Computed values

Formula & Symmetry & Functional & Heat of formation [eV/atom] & measured \\
\hline
CsPH2 & No. 63 & r2SCAN meta-GGA & -0.4 & - \\
ZnMgY & No. 189 & r2SCAN meta-GGA & -0.3 & - \\
TiMnNaF6 & No. 149 & r2SCAN meta-GGA & -3.2 & - \\
GaAgRb2Br6 & No. 87 & r²SCAN+rVV10 & -1.3 & - \\
MnPdTe & P4/nmm & r²SCAN+rVV10 & -0.4 & - \\
FeO(OH) & P1 & r2SCAN meta-GGA & -1.4 & FeO(OH) (goethite (α), Pnma): formation enthalpy -559.3 kJ/mol (298 K) \\
KNi3P2 & C2/m & r2SCAN meta-GGA & -0.5 & - \\
FeLaI5Br & No. 1 & r²SCAN+U+rVV10 & -1.0 & - \\
Zn3Pt4Li & No. 123 & r2SCAN meta-GGA & -0.6 & - \\
PON (phosphorus oxynitride) & No. 29 & r²SCAN+D4 & -1.1 & PON (alloy, I-42d): formation enthalpy -371.7 kJ/mol (298 K, high-temperature solution calorimetry in sodium molybdate melt) \\
RhMnGe & No. 62 & DFT (PBE) & -0.3 & - \\
NiAgLa3O6 & No. 167 & r2SCAN meta-GGA & -2.7 & - \\
Al2CoTh & No. 63 & r2SCAN meta-GGA & -0.5 & - \\
KGaO2 (potassium metagallate) & No. 122 & r²SCAN+U & -2.1 & - \\
Gd2Pd5Pt & P4/mmm & r2SCAN meta-GGA & -0.9 & - \\
YPaPt2 & Pmn21 & r2SCAN meta-GGA & -1.2 & - \\
WCdPb2O6 & No. 8 & r²SCAN+rVV10 & -1.8 & - \\
ReCa3C3 & No. 176 & r2SCAN meta-GGA & 0.0 & - \\
FeBi2Se4 & No. 12 & r2SCAN meta-GGA & -0.4 & - \\
Cu2AsO4Cl & No. 11 & r2SCAN meta-GGA & -1.0 & - \\
ZrGa & R-3m & r2SCAN meta-GGA & -0.6 & - \\
NiMn6Ca3As6 & No. 1 & r²SCAN+rVV10 & -0.8 & - \\
ZnInSnN3 & Cm & r²SCANh & -0.1 & - \\
Sb2O3 (antimony(III) oxide) & No. 14 & r2SCAN meta-GGA & -1.4 & Sb4O6 (cubic, Fd-3m): formation enthalpy -1440.6 kJ/mol (298 K) \\